Within DFT (r2SCAN), BiLiCs2Cl6 (Fm-3m) is found to have a formation enthalpy of -1.9 eV/atom.

Within PET-OMat-S (machine-learned potential), Cd2SnNa2Te4 (C2/m) is found to have a formation enthalpy of -0.5 eV/atom.

RbAuH3 (I4/mmm) was studied in optPBE-vdW, where its average electron effective mass equals 0.38 mₑ.

Te2AsPSe (C2/m) was studied in r²SCAN+D3(BJ), where its formation enthalpy equals 0.1 eV/atom.

InWHf2 (P4/mmm) was studied in AM05, where its Debye temperature Θ_D from the average sound velocity equals 271.0 K.

Within hybrid DFT (HSE06), GaAlZn4Ba2Ge2 (Amm2) (in the Ba2Zn4AlGaSn2 lattice) is found to have a calculated band gap E_g of 0.0 eV.

Hg2Zn2Se3Te (Cm) (-2.4% biaxial strain in the (001) plane) was studied in PET-MAD-S 1.6 (machine-learned potential), where its average volume per atom equals 27 A^3/atom.

MgAlB4 (P6/mmm) (1 + 1 superlattice) was studied in DFT (r2SCAN), where its resistivity ρ at 300 K equals 4 μΩ cm.

Within r²SCAN+D3(BJ)-ATM, LaBi2O4Br (P4/mmm) (+1.6% uniaxial strain along [100], other dimensions held) is found to have an energy relative to the unstrained structure of 2.320 meV atom⁻¹ and a longitudinal stress in uniaxial tension (+) or compression (−) of 2.511 GPa.

Within hybrid DFT (HSE06), Zn2HgMgTe4 (P3m1) (biaxial ε_∥ = -1%, (0001) plane) (remark: without LO-TO splitting) is found to have a highest optical phonon frequency at Γ of 276 cm-1.

Within hybrid DFT (HSE06), Zn2CdS2Se (C222) (biaxial ε_∥ = +0.5%, (001) plane) is found to have a calculated band gap E_g of 1.8 eV.

GaSn2O (R3m) was studied in DFT (r2SCAN), where its crystal density equals 6.401 g/cc, its ⟨d_NN⟩ equals 2.583 angstrom, its unit cell dimension a equals 3.318 angstrom, its lattice constant c equals 26.38 angstrom and its average distance from the Sn site to its 3 nearest neighbors equals 2.583 angstrom.

Ga3AgSc2 (Pmm2) (under 16 GPa) was studied in hybrid DFT (HSE06), where its average volume per atom equals 16 A^3/atom.

Within DFT-LDA, Mo3AsP2 (P-6m2) is found to have a N(E) within ~0.2 eV of E_F of 0.429 states/eV per atom.

InZnTi4O2 (P-6m2) was studied in HISS, where its N(E) within ~0.2 eV of E_F equals 0.430 states/eV per atom.

Within DFT (r2SCAN), FeLiBr4 (I-4) is found to have an average volume per atom of 32 A^3/atom.

Zn2AuNiSr (Cmcm) was studied in DFT (PBEsol), where its polycrystalline shear wave velocity equals 1.599 km s⁻¹ and its Debye temperature Θ_D from the average sound velocity equals 201.8 K.

Within BEEF-vdW, PdTe5 (P-1) is found to have an average volume per atom of 30 A^3/atom.

NiIrZrMg (F-43m) was studied in SevenNet-l3i5 (machine-learned potential) (remark: without LO-TO splitting), where its highest optical phonon frequency at Γ equals 256 cm-1.

Within DFT (r2SCAN), MgSc2HfN4 (P2/m) (+1% uniaxial strain along [100]) is found to have an average volume per atom of 11 A^3/atom.

SrCu3O4 (Cmmm) (-1.5% uniaxial strain along [010], other dimensions held) was studied in DFT (r2SCAN), where its maximum local spin moment equals 0.571 μ_B, its energy relative to the unstrained structure equals 3.259 meV atom⁻¹ and its longitudinal stress in uniaxial tension (+) or compression (−) equals -5.294 GPa.

Within HISS, Au2CsPSe4 (I222) (under 1.5 GPa) is found to have an average volume per atom of 29 A^3/atom.

When unstrained NiTiO3 (R-3) is measured, the saturation moment per atom is 0.446 μB (in a saturating field, 1.5 K, pulsed-field magnetisation). ilmenite nickel titanium oxide (R-3) (uniaxial [1-100] strain of +4.5%) was studied in DFT (r2SCAN) (remark: not the ground state), where its net magnetization equals 0.4 μB per atom.

Within optB88-vdW, Li2AuPSe4 (I-42m) is found to have a formation enthalpy of -0.5 eV/atom.